Calculated properties

According to hybrid DFT (HSE06), Al2NP (R3m) (4 GPa) has a calculated band gap of 0.33 eV.

According to DFT (r2SCAN), Zr4MoN4 (I4/m) (+0.75% biaxial strain in the (001) plane) has a strain normal to the (001) plane of -0.275 %.

According to DFT (r2SCAN), FePt6In (P4/mmm) has a volume of 15.5 Å³ per atom.

According to DFT (r2SCAN), Pb5ZnSeTe5 (P3m1) has a volume of 33.0 Å³ per atom.

According to HSE06+D3, SO2 (Aea2) (1 GPa) has a calculated smallest direct gap of 5.080 eV and a hole mass (harmonic mean over directions) of 1.757 m_e.

According to HSEsol, SrIr4P3 (P4/mmm) has a calculated band gap of 0.00 eV.

At the DFT (r2SCAN) level, AsSe2 (R-3m) shows a density of states within about 0.2 eV of the Fermi level of 0.512 states/eV per atom.

In the lab, unstrained C14H12O8S4 (P-1) shows a volume of 11.43 Å³/atom (100 K, diffraction). According to r2SCAN+D3(BJ), C14H12O8S4 (P-1) (-2% (001) biaxial strain) has a volume of 10.8 Å³ per atom.

At the DFT (LDA) level, Au4In3Sn3 (P2/c) shows a density of states within about 0.4 eV of the Fermi level of 0.396 states/eV per atom.

At the DD-RSH-CAM level, C2H18CdN2O12S2 (P-1) (-0.8% (001) biaxial strain) shows a calculated band gap of 9.96 eV.

At the MACE-MPA-0 (machine-learned potential) level, Mg3ZnSe3Te (Pmm2) shows a formation energy of -1.04 eV per atom.

According to r2SCAN+rVV10, GeSiC (P-3m1) has a volume of 14.8 Å³ per atom.

At the DFT (r2SCAN) level, Nb2Si2CGe3 (Cmm2) shows a volume of 17.5 Å³ per atom.

At the HSE06+D3(BJ) level, ZrNbMo2S8 (P-6m2) shows a volume of 18.0 Å³ per atom.

At the MACE-MPA-0 (machine-learned potential) level, BaSr2S3 (C2/m) shows a formation energy of -2.11 eV per atom.

According to mBJ, Al5PAs3Sb (C222) (C2-ordered, unlike-pair fraction 40%) has a hole mass (harmonic mean over directions) of 0.322 m_e.

At the LAK level, Sr6TaO8 (Fm-3m) (remark: doubtful: it includes the strain energy of another functional's geometry) shows a formation energy of -3.05 eV per atom.

At the MACE-MPA-0 (machine-learned potential) level, CuO (Cmce) (+0.5% [100] uniaxial strain) (remark: doubtful: it relaxed to a cell whose proportions differ from the given one's by over 8%) shows an energy relative to the unstrained cell of 0.232 meV/atom and a uniaxial stress, positive in tension of 1.328 GPa.

In the lab, unstrained MnS2 (Pa-3) shows a band gap of 2.0 eV (approximate value quoted from Zhou et al.). According to r2SCAN+rVV10, MnS2 (P6_3mc) (-3.6% equibiaxial strain in (0001), other strain components zero) has a calculated band gap of 0.00 eV.

At the DFT (r2SCAN) level, LaLuO3 (Pnma) shows a longest distance from O to its first shell of neighbours of 2.528 Å.

At the PET-OMAD-S (machine-learned potential) level, ordered Cd0.5Zn0.5Se (P4/mmm) shows a volume of 20.5 Å³ per atom.

According to DFT (LDA), Pb4CdS3Se2 (R3m) (+1.5% (11-20) biaxial strain) has a calculated smallest direct gap of 0.632 eV.

According to DFT (PBEsol), Ru6Zn5Sn (Cmmm) has a formation energy of 0.12 eV per atom.

According to rMS-RPBEl, Co2PdNi4 (I4mm) has a net magnetic moment of 0.96 μB per atom.